First-principles data

1. TlCaF$_3$ (space group No. 221): DD-PBE0 computed smallest direct gap 7.322 eV, median energy of the optical transitions 11.48 eV
2. Ca$_8$Li$_6$AlCd (space group No. 65): DFT (PBEsol) density of states within about 0.4 eV of the Fermi level 0.806 states/eV per atom
3. BeMg$_2$Zn$_2$SeTe$_4$ (space group No. 8): r2SCAN meta-GGA mean distance from the Be site to its 4 nearest neighbours 2.547 Å
4. Na$_4$GaI$_5$ (space group No. 12): DFT (PBEsol) formation energy -1.24 eV per atom
5. Mg$_2$LaBiO$_6$ (space group No. 146), 50% unlike-species pairs, R3 ordering: r2SCAN meta-GGA formation energy -2.43 eV per atom
6. Ni$_2$CuAl$_3$ (space group No. 156), in the unit cell of Ni$_2$AgAl$_3$: HSE03 computed band gap 0.00 eV
7. TiSnTaTe$_6$ (space group No. 156): r2SCAN+D3(BJ) formation energy -0.41 eV per atom
8. KFeO$_6$I (space group No. 149), at 5 GPa: HSE06 hybrid DFT largest spin moment on one atom 1.937 μB
9. silica (space group No. 9), -0.75% (001) biaxial strain: DFT (PBEsol) volume 15.3 Å³ per atom; vs experimental value: unstrained SiO2 (Cc): volume 14.74 Å³/atom (diffraction)
10. Mg$_3$Pb$_4$S$_3$Se$_4$ (space group No. 160): DFT-LDA (remark: doubtful: it includes the strain energy of another functional's geometry) formation energy -0.95 eV per atom
11. thallium manganese fluoride (space group No. 221): HSE06+BSE binding energy of the lowest direct exciton 0.892 eV, refractive index at 589 nm with excitons 1.807
12. inverse perovskite Ti$_3$InN, uniaxial strain ε = -1.6% along [001]: WC energy relative to the unstrained cell 0.168 meV/atom, uniaxial stress, positive in tension -0.948 GPa
13. SrCaNI (space group No. 186): PET-OMat-S (machine-learned potential) bulk modulus 45 GPa
14. cobalt pyrophosphate (space group No. 12), uud state: N12-SX largest spin moment on one atom 2.728 μB
15. Sn3Si3P8 (space group Pm): HSE06 hybrid DFT computed band gap 0.00 eV
16. Ca$_2$MoO$_4$ (space group No. 139): r2SCAN+rVV10 density of states within about 0.2 eV of the Fermi level 0.340 states/eV per atom
17. C$_3$H$_9$ClPb (space group No. 11), at 4 GPa: HSE06+D3 computed smallest direct gap 5.402 eV
18. Tl$_3$SeO$_4$F (space group No. 140), uniaxial strain ε = +1.2% along [001]: DFT (PBEsol) hole mass (harmonic mean over directions) 0.840 m_e, energy relative to the unstrained cell 0.163 meV/atom, uniaxial stress, positive in tension 0.323 GPa
19. B$_3$AlN$_2$As$_2$ (space group No. 6): DFT (PBEsol) volume 10.9 Å³ per atom
20. Gd8Hf2CuSb5 (space group I422): PBE+U formation energy -0.70 eV per atom
21. ordered LaFeSi$_{0.5}$Ge$_{1.5}$ (space group No. 1): PET-OMat-S (machine-learned potential) energy relative to the Pm order 30.61 meV/atom
22. ordered RuMoSi$_{1.5}$Ge$_{0.5}$ (space group No. 99): PET-OMat-S (machine-learned potential) shear modulus (Hill average) 70.33 GPa, Young's modulus (Hill average) 189.7 GPa, elastic constant C11 317.6 GPa, elastic constant C12 157.3 GPa, elastic constant C13 152.4 GPa, elastic constant C33 321.9 GPa
23. Zr$_3$PbC (space group No. 63), +1.6% (010) biaxial strain: MGGAC density of states within about 0.2 eV of the Fermi level 0.503 states/eV per atom
24. TaMnPtRh (space group No. 119): r2SCAN meta-GGA bulk modulus 214 GPa